Computed values

Formula; Space group; System; Functional; Remark; Result; measured
ScMn4Al8; I4/mmm; -; DFT (r2SCAN); -; "maximum local magnetic moment 2.60 μB; magnetization 0.00 T; magnitude of the spin polarization at the Fermi level 0.00 %; E(lowest non-FM order) − E(FM) -22 meV per magnetic atom"; -
magnesium bromide; R-3m; -; hybrid DFT (HSE06); -; calculated smallest direct band-gap energy Eg,dir 5.60 eV; MgBr2 (P-3m1): band gap 8.2 eV
Co2TiGa; Fm-3m; -; DFT (r2SCAN); -; "r.m.s. velocity on the Fermi surface 5.18 10⁵ m/s; intraband plasma frequency for a-axis polarisation 3.80 eV; Drude plasma frequency for E ∥ b 3.80 eV; c-axis plasma energy ħω_p 3.80 eV"; -
(20-21)-oriented CaCu5-type YCu5 surface; -; -; DFT (r2SCAN); -; work function 3.81 eV; -
Bi2MoO6; Cmce; -; r²SCAN+rVV10; -; average volume per atom 13.2 Å^3/atom; Bi2MoO6 (Pca21): volume 13.64 Å³/atom (diffraction)
(010)-oriented As2TeS6 surface; C2/m; -; r²SCAN+D4; -; specific surface energy 0.22 J/m2; -
SrBi2O4; C2/m; Sn on Bi's site; r²SCAN+rVV10, against HSE06's band edges; -; "depth of the donor charge transition level from the CBM 1.65 eV; acceptor level above the VBM 2.08 eV; ionisation energy of the defect's deepest level with respect to the closer band edge 1.65 eV; defect-related photoluminescence (PL) peak energy 1.00 eV; classical capture barrier 0.29 eV"; -
Cs12Ir3MoF28; Immm; -; DFT (r2SCAN); -; "calculated density 5.12 g/cm^3; energy above the lowest-energy combination of other phases 6 meV atom⁻¹; cohesive energy Ec 3.99 eV/atom"; -
Zr4Rh2N; Fd-3m; -; DFT (r2SCAN); -; average volume per atom 17.0 Å^3/atom; -
ZrReSi; P-62m; -; DFT (r2SCAN); -; "Wulff shape elongation 1; Wulff shape flatness 1.08; surface area fraction of the dominant form on the equilibrium crystal shape 48 %; area-averaged γ of the equilibrium crystal shape (ECS) 2.758 J/m2; formation energy at a particle size of 5 nm -0.491 eV/atom; equilibrium morphology sphericity 0.97"; -
ZnAu2F8; P21/c; -; DFT (r2SCAN); -; "calculated density 6.58 g/cm^3; energy above the lowest-energy combination of other phases -37 meV atom⁻¹; cohesive energy Ec 2.98 eV/atom"; -
(231)-oriented NiZn4 surface; I4/m; nonmagnetic calculation; DFT (r2SCAN); -; specific surface energy 1.13 J/m2; -
(111)-oriented LiSr2Fe2N3 surface; C2/c; -; DFT (r2SCAN); may be polar; specific surface energy 0.78 J/m2; -
Be2TeSe; I-42d; -; G₀W₀@r²SCAN, before the exciton; -; calculated Eg (G0W0, no excitonic correction) 3.48 eV; -
Y3Bi8InTa4O28; P2/m; -; r²SCANh; -; "calculated Eg^SOC 2.92 eV; calculated density 8.49 g/cm^3; energy above the lowest-energy combination of other phases 62 meV atom⁻¹"; -
BaSrAuN; Cmcm; -; DFT (r2SCAN); -; average volume per atom 25.5 Å^3/atom; -
P2Te2O9; Cc; -; r²SCAN+rVV10; -; net spin moment 0.00 μB per atom; -
ZnAl4As4Se; R3m; (11-20) surface; band alignment (HSE06, as a correction to r²SCAN+rVV10); -; "lower of the HSE06 electron and hole injection barriers from CdTe -0.02 eV; HSE06 hole injection barrier from CdTe at the lowest-energy surface -0.02 eV; HSE06 CBO vs. CdTe at the lowest-energy facet 0.57 eV"; -
AcIr2Ga2; P4/nmm; -; DFT (r2SCAN); -; area fraction of {001} facets in the Wulff shape 2.1 %; -
cubic PbZrO3; Pm-3m; -; HSE06 with spin-orbit coupling where it matters, over all directions; -; electron effective mass 0.32 m_e; -
SmCoSi2; Cmcm; (131) surface; DFT (r2SCAN); on (131), with the saddle 0.37 eV below the gas; Ea(NH3(g) dissociative adsorption, r2SCAN) 0.00 eV; -
ScVC2; R-3m; -; DFT (r2SCAN); -; "calculated density 4.77 g/cm^3; energy above the lowest-energy combination of other phases 81 meV atom⁻¹; cohesive energy Ec 6.55 eV/atom; total DOS at the Fermi energy 0.18 per eV per atom"; -
(110)-oriented Cu2HgSiSeS3 surface; Cm; -; HSE06, as a correction to r²SCAN+rVV10; "about 0.4 eV more on a face of like energy; a learned potential puts a cut that couldn't be used 0.12 J/m² lower"; "ionization energy I from DFT-HSE06 5.53 eV; EA (HSE06) 4.11 eV"; -
(31-1)-oriented Ta6W3Re surface; P21/m; -; DFT (r2SCAN); -; work function 4.81 eV; -
pyrochlore bismuth stannate; -; -; DD-r²SCANH with spin-orbit coupling; -; calculated band gap 3.90 eV; Bi2Sn2O7 (phase not stated): optical gap 2.75 eV (Tauc plot, hydrothermal powder, UV-vis diffuse reflectance)
CoPt5; P4/mmm; -; DFT (r2SCAN); -; "shear modulus μ 80 GPa; Young's modulus 218 GPa"; -
(001)-oriented Y2ScRu surface; Pnma; -; DFT (r2SCAN); -; work function 2.93 eV; -
Cs2AgNbS4; Fddd; -; DD-RSH-CAM with spin-orbit coupling; -; calculated bandgap difference (lowest direct − fundamental, DD-RSH-CAM) 0.11 eV; -
Zr4ON; I41md; -; DFT (r2SCAN); -; "calculated density 6.81 g/cm^3; energy above the lowest-energy combination of other phases 20 meV atom⁻¹; cohesive energy Ec 6.73 eV/atom; total DOS at the Fermi energy 0.40 per eV per atom"; -
(100)-oriented CoTcAs2O6 surface; C2/c; -; r²SCAN+U; -; CO adsorption energy (ΔE_ads) at a cationic metal or metalloid center -1.05 eV; -
Zn2GaVN4; I-4; -; DFT (r2SCAN); -; average volume per atom 11.4 Å^3/atom; -
(110)-oriented Zr3Te surface; I-4; -; BEEF-vdW, on RPBE's structures; -; H adsorption energy (BEEF-vdW) -0.75 eV; -